Simulation summary

bcc Fe (space group Im-3m), (110) surface, 11.8 Å film by PBEsol => magnetic moment per atom 2.2 μB/atom
Ag1 Mg1 Rb1 Te2 (space group I-4m2), (100) face, 9.0 Å film by r²SCAN => ionization potential 4.4 eV
Mo1 V1 (space group Pmmn) by PBEsol => volume 14 A^3/atom
Fe3Co2Pt4 (space group C2/m), (100) surface, 7.9 Å film by r²SCAN => magnetic moment per atom 1.7 μB/atom
Al1 Cu3 (space group I4/mmm), palladium replacing copper (PdCu) (site 2 of 2), 16.7% Pd by r²SCAN => lattice parameter along the a axis 3.746 Å, c-axis lattice parameter 7.141 Å, mean dopant-site bond length (CN = 12) 2.620 Å, volumetric strain based on volume per atom 3.950 %
Al1 Pd1 Pt2 Ti3 Zn2 (space group Amm2), (010) face, 12.8 Å film by LDA => work function φ 4.1 eV
Ta15 W1 (space group Pm-3m) by rev-vdW-DF2 => DOS within ~0.4 eV of EF 1.253 states/eV per atom
La1 Se2 (space group Immm) by sX-LDA => calculated E_gap 1.5 eV; vs expt.: La1 Se2 (P21/c): band gap 1.06 eV (film, optical transmission)
Ta2 Te3, sulfur replacing tellurium (STe) (site 2 of 3) in a sheet, 1 in 18 by HSE06 => energy of substitution -0.9 eV
Ir1 Mg1 Ru1 Ta1 (space group F-43m), neutral tantalum on the ruthenium site (TaRu), 32-atom cell by r²SCAN (remark: doubtful: the moment doesn't fit the electron count, so bands are partly filled on this k-mesh) => net spin magnetic moment per cell 2.359 Bohr magnetons, largest single-site spin moment (m_max) 1.087 Bohr magnetons
Tl2MnGeCl6 (space group R-3), neutral Cl interstitial, 30-atom cell by vdW-DF2 (remark: not the ground state) => net spin magnetic moment per cell 13.97 Bohr magnetons, largest single-site spin moment (m_max) 4.313 Bohr magnetons
BaAg5Zn2 (space group Immm), (010) surface, 7.6 Å film by PBEsol => work function φ 3.7 eV
Al3 Ga1 In2 P6 (space group Pm), neutral phosphorus vacancy (VP) (next to 3 Al and 1 Ga), 24-atom cell by r²SCAN => mean radial displacement of the defect's first coordination shell (positive outward) -0.066 Å, maximum change in position of a host atom 0.213 Å
ordered Hf0.5Ti0.5Se2 (space group Imma), (110) face, 10.3 Å film by r²SCAN => calculated lowest direct bandgap 0.517 eV
Fe2 Sc1 V1 (space group P4/mmm), (110) face, 10.3 Å film by LDA => DOS within ~0.2 eV of EF 0.928 states/eV per atom
Al2 Cu1 Ni3 (space group Cmmm) by vdW-DF2 => DOS within ~0.4 eV of EF 0.459 states/eV per atom